Simulation summary

crystal & space group & case & measured & method & remark & result \\
\hline
orthorhombic TiVW$_{2}$ & Cmmm, orthorhombic & - & - & DFT-PBEsol & - & ν$_{H}$ 0.356; polycrystalline P-wave velocity 5.058 km s⁻¹; aggregate shear-wave velocity V$_{S}$ 2.388 km s⁻¹; Debye temperature from elastic wave velocities 324.6 K \\
monoclinic MgS$_{5}$SeSr$_{5}$ & Cm, monoclinic & - & - & DFT-r2SCAN & - & calculated E$_{gap}$ 2.9 eV \\
tetragonal Cr$_{2}$La$_{2}$O$_{3}$Te$_{2}$ & I4/mmm, tetragonal & - & - & DFT-r2SCAN & not the ground state & density of states within about 0.2 eV of the Fermi energy 0.287 states/eV per atom; DOS spin polarization near E$_{F}$ 100 %; largest local spin magnetic moment μ$_{spin}$ 3.326 Bohr magnetons \\
rhombohedral Cd$_{4}$Se$_{2}$Te$_{3}$Zn & R3m, rhombohedral & - & - & DFT-HSE06 & - & volume 32 Å³ per atom \\
cubic Be$_{3}$MgSe$_{4}$ & P-43m, cubic & - & - & DFT-r2SCAN & - & theoretical density 3.933 g/cc; mean NN distance 2.305 Å; cell parameter a 5.372 Å; avg. distance from Mg to its 4 NNs 2.480 Å; avg. distance from Be to its 4 NNs 2.280 Å \\
monoclinic BePb$_{3}$S$_{4}$ & C2/m, monoclinic & - & - & DFT-HSE06 & without LO-TO splitting & highest optical phonon frequency at Γ 961 cm^-1 \\
tetragonal B$_{2}$Co$_{2}$Ta & I4/mmm, tetragonal & -0.75% biaxial strain parallel to (110) & - & DFT-PBEsol & - & volume 9 Å³ per atom \\
MgSb2O6 & P-31m & - & MgSb2O6 (bystromite (tetragonal), P42/mnm): formation enthalpy = -2.007 eV/atom (powder, 298.15 K, high-temperature oxide melt solution calorimetry) & RPA@r²SCAN & - & ΔH$_{f}$ -1.9 eV/atom \\
monoclinic O$_{8}$SnSr$_{4}$Ti & C2/m, monoclinic & - & - & RS-DDH & - & calculated direct band gap 5.783 eV \\
tetragonal AlAs & P4$_{2}$/mnm, tetragonal & - & AlAs (zinc blende, F-43m): highest zone-centre phonon = 363 cm⁻¹ (Raman) & DFT-HSE06 & without LO-TO splitting & highest optical phonon frequency at Γ 382 cm^-1 \\
trigonal Ba$_{3}$HfO$_{9}$Sn$_{2}$ & P-3m1, trigonal & - & - & DFT-PBEsol & - & stiffness matrix element C44 102.0 GPa; ν$_{H}$ 0.243; polycrystalline P-wave velocity 6.181 km s⁻¹; aggregate shear-wave velocity V$_{S}$ 3.601 km s⁻¹; Debye temperature from elastic wave velocities 492.4 K \\
monoclinic AuMgZn & Pm, monoclinic & same cell size and shape as MgRhZn & - & DFT-HSE06 & - & calculated E$_{gap}$ 0.0 eV \\
Ba2Cd2Au4ZnAg & C222 & - & - & HISS & - & volume 25 Å³ per atom \\
tetragonal Ga$_{2}$LaPdSi & I4mm, tetragonal & - & - & MACE-MPA-0 (machine-learned potential) & - & bulk modulus 80 GPa \\
triclinic F$_{2}$NbS$_{2}$ & P-1, triclinic & - & - & SevenNet-l3i5+D3(BJ) (machine-learned potential) & - & bulk modulus 33 GPa \\
TiO2 & Pna21 & +2% uniaxial strain along [010] & unstrained TiO2 (phase not stated): static permittivity = 90 (ceramic, typical value, at 60 Hz) & DFT-PBEsol & - & low-frequency dielectric constant 7 \\